zinc tantalum nitride (Zn₂TaN₃) (Cmc2₁, No. 36) by HSE => volume 12.7 Å³/atom
erbium silver oxide (ErAgO₂) (R3̄m, No. 166) by HSE => volume 16.1 Å³/atom
Bi₂OS₂ (P4/nmm, No. 129) by r2SCAN+rVV10 => volume 21.7 Å³/atom
vanadium chromium germanide (V₆CrGe) (Pm3̄, No. 200) by r²SCAN => volume 13.2 Å³/atom
zirconium oxide (Zr₂O) (P3̄m1, No. 164) by r²SCAN => volume 16.1 Å³/atom
Rh-In compound Rh₂In₅ (C2/m, No. 12) by rev-vdW-DF2 => volume 20.6 Å³/atom
Al₂SbAs (I4̄2d, No. 122) by r²SCAN => volume 26.0 Å³/atom
rock salt GeTe by HSE => volume 26.4 Å³/atom; vs expt.: volume 27.27 Å³/atom (diffraction)
In₄CdP₄Se (R3m, No. 160) by r2SCAN+rVV10 => volume 26.0 Å³/atom
barium tantalum oxide (BaTa₂O₆) (Fm3̄m, No. 225) by r²SCAN => volume 14.1 Å³/atom
Ga₂CuAsSe₂ (I4̄m2, No. 119) by HSE => volume 22.4 Å³/atom
marcasite-type RuTe₂ by r²SCAN => volume 23.1 Å³/atom; vs expt.: volume 22.66 Å³/atom (diffraction)
Nb7Mo5 (Cmmm) by r²SCAN => volume 16.9 Å³/atom
NdW6S8 (R-3) by r2SCAN+rVV10 => volume 18.3 Å³/atom
magnesium mercury cadmium oxide (Mg₁₄HgCdO₁₆) (P4/mmm, No. 123) by HSE => volume 10.0 Å³/atom
β-Mg₃As₂ by r2SCANh => volume 21.1 Å³/atom; vs expt.: Mg3As2 (Pn-3m): volume 22.70 Å³/atom (diffraction)
Ge₃As₂Te₆ (R3̄m, No. 166) by r2SCAN+D4 => volume 27.2 Å³/atom
Hf-Mn-Ir compound Hf₃MnIr₂ (Cmmm, No. 65) by r²SCAN => volume 16.8 Å³/atom
Fe-Co compound FeCo₄ (I4/m, No. 87) by r²SCAN => volume 11.1 Å³/atom
rhombohedral SnTe by r2SCAN+rVV10 => volume 31.9 Å³/atom; vs expt.: SnTe (Fm-3m): volume 31.11 Å³/atom (diffraction)
Ga₄HgAs₄Se (R3m, No. 160) by HSE06+D3 => volume 23.1 Å³/atom
zirconium vanadium oxide (ZrVO₄) (I4₁/a, No. 88) by r2SCAN+U => volume 10.7 Å³/atom
AlMgBO₄ (Pnma, No. 62) by r2SCAN+rVV10 => volume 8.6 Å³/atom; vs expt.: volume 8.66 Å³/atom (diffraction)
iridium antimonide (IrSb₂) (P1̄, No. 2) by r2SCAN+D4 => volume 23.5 Å³/atom
barium iridium nitride (Ba₃IrN₃) (P6₃/m, No. 176) by r2SCAN+rVV10 => volume 22.4 Å³/atom
Nb2Fe3Co (P63/mmc) by r²SCAN => volume 13.6 Å³/atom
brownmillerite GaScSr₂O₅ by r²SCAN => volume 14.2 Å³/atom
Mg2Zn2TeSe3 (C2) by HSEsol => volume 25.5 Å³/atom
copper hafnium selenide (Cu₂HfSe₃) (C2/m, No. 12) by r²SCAN => volume 20.9 Å³/atom
lithium palladium antimonide (Li₃Pd₄Sb) (I4/mmm, No. 139) by r2SCAN+rVV10 => volume 14.2 Å³/atom
zirconium nickel germanide (Zr₂NiGe₂) (C2/m, No. 12) by r²SCAN => volume 16.9 Å³/atom
hafnium germanide (Hf₅Ge₃) (P6₃/mcm, No. 193) by r2SCAN+rVV10 => volume 18.8 Å³/atom